Calculated properties

kesterite Ag$_2$ZnSiS$_4$ (-4.5% isotropic strain within the (001) plane) was studied in HSE06, where its computed smallest direct gap equals 3.027 eV, its energy relative to the unstrained cell equals 20.21 meV/atom and its mean in-plane stress, positive in tension equals -3.360 GPa. Experimentally, unstrained Ag2ZnSiS4 (Pc) has an optical gap of 3.28 eV (at an unstated temperature, by diffuse reflectance spectroscopy).

Within r2SCAN+rVV10, C10H7F2N3O (P-1) is found to have a computed smallest direct gap of 3.478 eV.